Calculations on chalcopyrite MgSiN2 (space group I-42d) with PBE+D3(BJ) yield a calculated band gap of 3.50 eV. When MgSiN2 (wurtzite-type superstructure, orthorhombic, Pna21) is measured, the band gap is 5.6 eV (powder, X-ray absorption and emission spectroscopy).
With LDA, we obtain for a (11-20)-oriented rhombohedral ordered ZnS0.5Se0.5 surface (space group R3m, No. 160) (t_film = 5.8 Å) an electron affinity of 3.96 eV.